MnPS2Se, isolated sheet
functional: SevenNet-l3i5 (machine-learned potential)
remark: not the ground state; doubtful: the cell and its end members may not have kept one structure
energy of mixing from MnPSe3 and MnPS3 as such sheets: 6.381 meV/atom

PdSe2 (space group Pa-3), I substituting for Se, 1 in 16
functional: GGA-PBEsol
substitution energy: 0.49 eV

Al5GaP6 (space group Pmm2)
functional: LDA
remark: doubtful: it includes the strain energy of another functional's geometry
formation energy: -0.56 eV per atom

C6Ge5Si(10-10) surface (space group P31m), film thickness 4.8 Å
functional: HSE
calculated band gap: 0.59 eV

La2YNbO7 (space group Ama2)
functional: PBE0@PBE
calculated band gap: 5.63 eV

half-Heusler NiSbSc
functional: LDA
calculated widest gap near the Fermi level: 0.281 eV
calculated gap between filled and empty levels: 0.281 eV
observed: band gap 0.38 eV (Arrhenius fit of resistivity)

CoNiB2 (space group Amm2), neutral Co vacancy, 24-atom cell, from the pure elements
functional: GGA-PBE
formation energy: 1.67 eV

C2CdO6Zn (space group R-3)
functional: GGA-PBE
static dielectric constant: 10.4

Pt3Se4Te2(010) surface (space group C2/m), film thickness 3.9 Å
functional: GGA-PBE
mean distance to the nearest neighbour: 2.481 Å
distance between the film's outermost nuclei: 4.768 Å
shortest distance between two atoms: 2.449 Å

Al3In2N6Sc (space group Cm)
functional: GGA-PBE
static dielectric constant: 11.3

MoNi2Pt2Ti(010) surface (space group Cm), film thickness 5.5 Å
functional: r²SCAN
work function: 4.40 eV

Al2GaIn2N5 (space group Imm2)
functional: PET-OMat-S (machine-learned potential)
bulk modulus: 151 GPa

B2 AlRh (space group Pm-3m), neutral Al vacancy, 32-atom cell
functional: GGA-PBEsol
density of states within about 0.4 eV of the Fermi level: 0.187 states/eV per atom

CoGeIrSi (space group P21)
functional: r²SCAN
volume: 12.9 Å³ per atom

Rh (space group Fm-3m), neutral He_{i} defect, 27-atom simulation cell
functional: r2SCAN+rVV10
density of states within about 0.4 eV of the Fermi level: 1.311 states/eV per atom

CdO7Si2Sn (space group C2)
functional: r²SCAN
mean electron effective mass: 0.38 electron masses

TiNbCN (space group R3m)
functional: GGA-PBE
density of states within about 0.4 eV of the Fermi level: 0.343 states/eV per atom

HfSe2Te2V (space group Pm), isolated sheet, layer number N = 1
functional: PBE+D3(BJ)
net magnetic moment: 0.24 μB per atom

BrMg2P (space group P-6m2)
functional: GLLB-SC
hole mass (harmonic mean over directions): 0.775 m_e

Mo3S6Se2W (space group P3m1), neutral V_{Mo} defect (site 2 of 3), 36-atom simulation cell
functional: PBE+D3(BJ)
calculated gap between filled and empty levels: 0.000 eV

BaSrO4 (space group Pmn21)
functional: HSE06@PBE
calculated smallest direct gap: 4.739 eV

O4SiTi(100) surface (space group Cmmm), film thickness 6.2 Å
functional: GGA-PBE
electron affinity: 4.61 eV

S (space group Pm-3m)
functional: r2SCAN+D3(BJ)
density of states within about 0.2 eV of the Fermi level: 0.423 states/eV per atom
mean Fermi velocity: 15.58 10⁵ m/s

clausthalite (PbSe), (110) surface plane, film thickness 13.2 Å
functional: PET-MAD-S 1.6 (machine-learned potential)
surface energy: 0.31 J/m²

rock salt NZr, Pb_{Zr} defect, on 1 of 16 sublattice sites
functional: GGA-PBEsol
density of states within about 0.4 eV of the Fermi level: 0.308 states/eV per atom

AlAsGa2P2 (space group P3m1), Se_{As} defect, on 1 of 4 sublattice sites
functional: PBEsol+D3
calculated widest gap near the Fermi level: 1.175 eV
calculated gap between filled and empty levels: 0.000 eV

Mg4SSe2Te (space group I-42m)
functional: GGA-PBEsol
hole mass (harmonic mean over directions): 0.594 m_e
shear modulus (Hill average): 14.73 GPa
Young's modulus (Hill average): 40.01 GPa
highest zone-centre vibration of the computed cell: 323.7 cm⁻¹
energy of mixing from Mg2SSe and Mg2TeSe in the P-4m2 structure: 0.865 meV/atom
Poisson's ratio (Hill average): 0.358

MoS4V (space group P-6m2)
functional: PBE+D3(BJ)
density of states within about 0.4 eV of the Fermi level: 0.295 states/eV per atom
spin polarisation near the Fermi level: -18.95 %
largest spin moment on one atom: 0.603 μB

orthorhombic perovskite O3SnSr(100) surface (space group Pnma), film thickness 8.7 Å
functional: GGA-PBE
surface energy: 1.09 J/m²

BiNaS2(100) surface (space group Fdd2), film thickness 10.2 Å
functional: GGA-PBE
ionization potential: 4.91 eV

Ge2Pd3PtSi2 (space group Pm)
functional: r²SCAN
density of states within about 0.4 eV of the Fermi level: 0.248 states/eV per atom

Pt2SSe3 (space group P2/m), isolated sheet, layer number N = 1
functional: GGA-PBEsol
electron affinity: 4.61 eV